Comparing methods with experiment: direct gap

tetragonal TlInSe2 (I4/mcm)
- calculated, GW (G0W0@PBE): 1.35 eV
- calculated, LDA: 0.22 eV
- calculated, PBE: 0.74 eV
- measured: 1.36 eV (smallest direct gap, TlSe type, single crystal, forbidden direct transition, extrapolated to zero pressure, optical absorption)

PbTe (Fm-3m)
- calculated, GW (G0W0@PBE): 0.91 eV
- calculated, HSE06: 0.97 eV
- calculated, PBEsol: 0.65 eV
- measured: 0.32 eV (smallest direct gap, rocksalt, 300 K, direct)

HfNCl (R-3m)
- calculated, LDA: 2.46 eV
- calculated, HSE06: 3.64 eV
- calculated, GW (G0W0@r²SCAN): 3.86 eV
- measured: 4.0 eV (smallest direct gap, powder, optical spectroscopy)

α-MnTe (P63/mmc)
- calculated, HSE06: 2.14 eV
- calculated, r2SCAN: 1.34 eV
- calculated, PBE: 0.70 eV
- measured: 1.3 eV (smallest direct gap, NiAs type, approximate)

orthorhombic V2O5 (Pmmn)
- calculated, PBEsol: 2.04 eV
- calculated, GW (G0W0@r²SCAN): 3.69 eV
- calculated, LDA: 2.00 eV
- measured: 2.3 eV (smallest direct gap, powder, diffuse reflectance)

alpha-GeS (Pnma)
- calculated, PBEsol: 1.07 eV
- measured: 1.59 eV (smallest direct gap, single crystal, 295 K, photoreflectance)

A-site-ordered perovskite CaCu3Ti4O12
- calculated, HSE06: 3.33 eV
- calculated, r2SCAN: 1.29 eV
- calculated, PBEsol: 0.44 eV
- measured: 2.2 eV (smallest direct gap, powder, optical absorption at room temperature)

SrSi2 (P4332)
- calculated, TASK: 0.20 eV
- calculated, HSE06: 0.05 eV
- measured: 0.04 eV (smallest direct gap, polycrystal, interband onset in infrared optical conductivity)

ZnP2 (P41212)
- calculated, r2SCAN: 1.75 eV
- calculated, HSE06: 2.26 eV
- calculated, PBEsol: 1.47 eV
- measured: 2.46 eV (smallest direct gap, at an unstated temperature)
- measured: 2.46 eV (smallest direct gap, optical spectra)

delafossite AgCrO2 (R-3m)
- calculated, GW (G0W0@r²SCAN): 2.76 eV
- calculated, PBE: 1.03 eV
- calculated, r²SCAN+U: 2.53 eV
- measured: 2.9 eV (smallest direct gap, powder, diffuse reflectance)

β-Ga2O3 (C2/m)
- calculated, HSE06: 4.20 eV
- calculated, LDA: 2.24 eV
- calculated, PBEsol: 2.23 eV
- measured: 4.76 eV (smallest direct gap, β, monoclinic)
- measured: 4.9 eV (smallest direct gap, β, ARPES)

romarchite (SnO)
- calculated, HSE06: 2.58 eV
- calculated, PBE: 1.93 eV
- calculated, LDA: 1.98 eV
- measured: 2.5 eV (smallest direct gap)
- measured: 2.27 eV (smallest direct gap)